DFT results

- SnO (Pmn21), sheet, 3 layers: HSE06@PBE calculated band gap 2.46 eV; vs expt.: SnO (P4/nmm): optical gap 4.2 eV (nanostructure, 1 layer, electron energy-loss onset)
- CuAl7 (P2/m), neutral Cu vacancy, 32-atom cell: r2SCAN density of states within about 0.4 eV of the Fermi level 0.362 states/eV per atom
- ZrTiSi2 (zirconium titanium silicide) (P2_1/m, #11), (100) surface, 15.4 Å film: PBEsol density of states within about 0.2 eV of the Fermi level 0.531 states/eV per atom
- MoPBr (P6_3mc, #186), nanosheet, 2 layers: optB88-vdW (remark: doubtful) work function 5.87 eV
- Ni3Al4 intermetallic (C2/m, #12), (001) surface, 4.6 Å film: PBEsol work function 4.44 eV
- YAlO3 (yttrium aluminum oxide) (R32, #155), Al-site Mg, 1 in 8: HSE06 calculated widest gap near the Fermi level 5.331 eV, calculated gap between filled and empty levels 0.197 eV, net spin moment of the cell 1 μB, largest spin moment on one atom 0.166 μB
- SrCa3O4 (strontium calcium oxide) (C2/m, #12), (010) surface, 5.2 Å film: PBE+D3 (remark: doubtful: it includes the strain energy of another functional's geometry) surface energy 1.80 J/m2
- alpha-NaFeO2-type KBiS2, (11-20) surface, 12.3 Å film: RPBE electron affinity 2.45 eV